First-principles data

compound; symmetry; system; method; cell volume per atom [Å³ per atom]; observed
AlBNSb; Cm; -; rev-vdW-DF2; 15.8; -
Co₃ScB₂; P6/mmm; (112̄0) biaxial strain, ε = +0.75%; PET-MAD-S 1.6 (machine-learned potential); 10.1; unstrained Co3ScB2 (P6/mmm): volume 10.23 Å³/atom (diffraction)